Calculated properties

rutile OsO2; PBEsol; cell length a 4.472 Å; lattice constant c 3.192 Å; crystal density 11.56 g cm⁻³; average nearest-neighbour interatomic distance 1.953 Å [experiment: a = 4.51, c = 3.19 Å (tetragonal), density 11.4 g/cm³ (tetragonal, 298 K)]
fluorite CdF2 [Fm-3m]; PBEsol; cell length a 5.393 Å; crystal density 6.369 g cm⁻³; average nearest-neighbour interatomic distance 2.335 Å; minimum distance from Cd to its nearest neighbors 2.335 Å; longest Cd–neighbour distance in the first coordination sphere 2.335 Å [experiment: a = 5.384 Å (before shock compression), density 6.33 g/cm³ (298 K)]
ZnSiN2 [R-3m, rhombohedral]; PBEsol; cell length a 2.818 Å; lattice constant c 14.88 Å; crystal density 5.912 g cm⁻³; average nearest-neighbour interatomic distance 1.984 Å; minimum distance from N to its nearest neighbors 1.915 Å; longest N–neighbour distance in the first coordination sphere 1.915 Å
smithsonite (ZnCO3) [R-3c, rhombohedral], at p = 5 GPa; PBEsol; cell length a 4.624 Å; lattice constant c 14.57 Å; crystal density 4.630 g cm⁻³; average nearest-neighbour interatomic distance 1.445 Å; minimum distance from Zn to its nearest neighbors 2.075 Å; longest Zn–neighbour distance in the first coordination sphere 2.075 Å [experiment: ZnCO3 (rhombohedral, R-3c) at ambient pressure: density 4.398 g/cm³; ZnCO3 (smithsonite, R-3c) at ambient pressure: a = 4.66, c = 15.02 Å]
auricupride (AuCu3); PBEsol; cell length a 3.713 Å; crystal density 12.57 g cm⁻³; average nearest-neighbour interatomic distance 2.626 Å [experiment: a = 3.754 Å (ordered, chemically ordered, synchrotron powder XRD)]
SrGaSiH [P3m1, trigonal]; PBEsol; cell length a 4.149 Å; lattice constant c 4.840 Å; crystal density 4.290 g cm⁻³ [experiment: a = 4.188, c = 5.003 Å (diffraction)]
wurtzite AlN [P63mc]; PBEsol; cell length a 3.115 Å; lattice constant c 4.989 Å; crystal density 3.248 g cm⁻³; average nearest-neighbour interatomic distance 1.893 Å; average distance from Al to its 4 nearest neighbors 1.896 Å [experiment: a = 3.111, c = 4.974 Å (hexagonal, ceramic, after sintering at 4.95 GPa and 1700 C, X-ray diffraction), density 3.26 g/cm³ (wurtzite, 300 K)]
CdTe, at p = 1 GPa; PBEsol; cell length a 6.443 Å; crystal density 5.959 g cm⁻³; average nearest-neighbour interatomic distance 2.790 Å; minimum distance from Cd to its nearest neighbors 2.790 Å; longest Cd–neighbour distance in the first coordination sphere 2.790 Å; relative volume change -2.243 % [experiment: CdTe (F-43m) at ambient pressure: density 5.849 g/cm³; CdTe (zincblende, F-43m) at ambient pressure: a = 6.481 Å (300 K)]
Ba2N [R-3m, rhombohedral], (0001)-plane biaxial strain: +2%; PBEsol; cell length a 4.006 Å; lattice constant c 22.29 Å; crystal density 4.641 g cm⁻³; average nearest-neighbour interatomic distance 2.735 Å; minimum distance from Ba to its nearest neighbors 2.735 Å; longest Ba–neighbour distance in the first coordination sphere 2.735 Å [experiment: unstrained Ba2N (R-3m): a = 4.029, c = 22.425 Å (293 K, diffraction)]
Li2CN2 [I4/mmm], +1.5% biaxial strain in the (001) plane; PBEsol; cell length a 3.713 Å; lattice constant c 8.610 Å; crystal density 1.508 g cm⁻³; average nearest-neighbour interatomic distance 1.570 Å; minimum distance from N to its nearest neighbors 1.236 Å; longest N–neighbour distance in the first coordination sphere 1.236 Å [experiment: unstrained Li2CN2 (I4/mmm): a = 3.687, c = 8.668 Å (X-ray diffraction); unstrained Li2CN2 (tetragonal, I4/mmm): density 1.51 g/cm³]
hexagonal La2O2S [P-3m1]; PBEsol; cell length a 4.016 Å; lattice constant c 6.872 Å; crystal density 5.916 g cm⁻³; average nearest-neighbour interatomic distance 2.520 Å [experiment: a = 4.052, c = 6.941 Å (Ce2O2S type), density 5.81 g/cm³ (hexagonal)]
diamond (C), at p = 16 GPa; PBEsol; cell length a 3.514 Å; crystal density 3.676 g cm⁻³; average nearest-neighbour interatomic distance 1.522 Å; minimum distance from C to its nearest neighbors 1.522 Å; longest C–neighbour distance in the first coordination sphere 1.522 Å; relative volume change -3.293 % [experiment: C (diamond, Fd-3m) at ambient pressure: a = 3.56 Å (298 K), density 3.51 g/cm³ (type IIa)]
GaBAs2 [P-4m2], -2.4% biaxial strain in the (001) plane; r2SCAN; cell length a 3.573 Å; lattice constant c 5.441 Å; crystal density 5.506 g cm⁻³; average nearest-neighbour interatomic distance 2.191 Å; minimum distance from Ga to its nearest neighbors 2.373 Å; longest Ga–neighbour distance in the first coordination sphere 2.373 Å
Be2C [Fm-3m, cubic]; PBEsol; cell length a 4.310 Å; crystal density 2.492 g cm⁻³; average nearest-neighbour interatomic distance 1.866 Å; minimum distance from Be to its nearest neighbors 1.866 Å; longest Be–neighbour distance in the first coordination sphere 1.866 Å [experiment: a = 4.34 Å (CaF2 type), density 2.4 g/cm³]
Ti2AlC MAX phase [P63/mmc, hexagonal], (0001)-plane biaxial strain: -2%; PBEsol; cell length a 2.977 Å; lattice constant c 13.76 Å; crystal density 4.237 g cm⁻³; average nearest-neighbour interatomic distance 2.267 Å; minimum distance from Ti to its nearest neighbors 2.070 Å; longest Ti–neighbour distance in the first coordination sphere 2.070 Å [experiment: unstrained Ti2AlC (P63/mmc): a = 3.062, c = 13.668 Å (X-ray diffraction refinement), density 4.11 g/cm³]
RuO2 [P42/mnm], +1% uniaxial strain along [110]; PBEsol; cell length a 4.490 Å; lattice constant c 3.080 Å; crystal density 7.119 g cm⁻³; average nearest-neighbour interatomic distance 1.940 Å; minimum distance from O to its nearest neighbors 1.932 Å; longest O–neighbour distance in the first coordination sphere 1.978 Å [experiment: unstrained RuO2 (tetragonal, P42/mnm): a = 4.49, c = 3.11 Å, density 6970 kg/m³ (298 K)]